When monoclinic Zn₄VPN₆ in Cm, monoclinic is calculated with DFT (PBEsol), the bulk modulus is 179 GPa.
When monoclinic La₂CoRh₂Ni in C2/m, monoclinic (+0.8% uniaxial strain along [010]) is calculated with DFT (r2SCAN) (remark: without LO-TO splitting), the highest zone-center phonon is 233 cm⁻¹.
In experiments on ZnS (8-layer polytype, P63mc), the volume is 19.71 Å³/atom (diffraction). We ran SevenNet-l3i5+D3(BJ) (machine-learned potential) on 18R-ZnS and found that its volume is 19.5 Å³ per atom.
When GeSi7 in P-43m (+1.2% uniaxial strain along [111]) is calculated with MACE-MPA-0 (machine-learned potential), the energy relative to the unstrained cell is 1.395 meV/atom and the uniaxial stress, positive in tension is 1.786 GPa.
We ran rVV10 on ZrTiHfS6 in Cm and found that its volume is 21.9 Å³ per atom.
When PdNiAgIn2 in P3m1 (at 8 GPa) is calculated with LAK, the volume is 18.2 Å³ per atom.
When Mn2FePb in F-43m is calculated with PET-OMat-S (machine-learned potential) (remark: not the ground state; without LO-TO splitting), the highest zone-center phonon is 222 cm⁻¹.
When cubic CaAlF₆ in Fm-3m, cubic is calculated with DFT (LDA) (remark: without LO-TO splitting), the highest zone-center phonon is 635 cm⁻¹.
When tetragonal CaFeO₄ in I4₁/a, tetragonal is calculated with DFT (r2SCAN), the volume is 12.2 Å³ per atom.
When rhombohedral Zn₂CdTeO₆ in R3, rhombohedral is calculated with hybrid DFT (HSE06), the electron effective mass is 0.26 electron masses.
When MnPd2Ga in Fm-3m is calculated with PET-OMat-S (machine-learned potential), the lowest optical phonon at the zone centre (negative if imaginary) is 109.9 cm⁻¹.
We ran DFT (LDA) on trigonal SrSn₂ in P-3m1, trigonal and found that its volume is 30.8 Å³ per atom.
We ran hybrid DFT (HSE06) on orthorhombic In₄NP₂As in Pmm2, orthorhombic and found that its calculated band gap is 0.00 eV.
When In5P3As2 in C2 is calculated with DFT (PBEsol), the lowest optical phonon at the zone centre (negative if imaginary) is 63.24 cm⁻¹.
Experiment gives In2Te3 (cubic, F-43m) a formation enthalpy of -191.6 kJ/mol (298 K). When tetragonal In₂Te₃ in I4₁md, tetragonal is calculated with DFT (r2SCAN), the formation energy is -0.44 eV per atom.
We ran hybrid DFT (HSE06) on trigonal Hf₂CoPtGe₂ in P3m1, trigonal and found that its volume is 16.4 Å³ per atom.
When orthorhombic GaIn₄P₂As₃ in Imm2, orthorhombic (+1% biaxial strain in the (001) plane) is calculated with DFT (LDA), the energy relative to the unstrained cell is 1.399 meV/atom and the mean in-plane stress, positive in tension is 0.875 GPa.
When SnIn4Te7 in P-3m1 is calculated with rVV10 (remark: without LO-TO splitting), the highest zone-center phonon is 136 cm⁻¹.
We ran vdW-DF3-opt1 on TaV2C2 in R-3m and found that its formation energy is -0.59 eV per atom.
When orthorhombic Cd₃PbTe₄ in Pmm2, orthorhombic is calculated with DFT (PBEsol), the formation energy is -0.29 eV per atom.
We ran HISS+SOC on cubic Ca₆ZrSe₂S₆ in Fm-3m, cubic (remark: without LO-TO splitting) and found that its highest zone-center phonon is 313 cm⁻¹.
When cubic Zr₈CN in Fm-3m, cubic is calculated with DFT (r2SCAN), the density is 6.470 g/cm³, the mean distance to the nearest neighbour is 2.478 Å, the lattice constant a is 9.189 Å and the mean distance from the Zr site to its first shell of neighbours is 2.932 Å.
We ran hybrid DFT (HSE06) on rhombohedral InGa₄P₃As₂ in R3m, rhombohedral and found that its lattice constant a is 3.986 Å, its lattice constant c is 48.92 Å, its density is 4.710 g/cm³, its mean distance to the nearest neighbour is 2.400 Å, its shortest distance from In to its first shell of neighbours is 2.493 Å and its longest distance from In to its first shell of neighbours is 2.631 Å.
When hexagonal MoRu₂Ni in P-6m2, hexagonal is calculated with DFT (PBEsol), the phonon-limited resistivity at 300 K is 24.8 μΩ cm.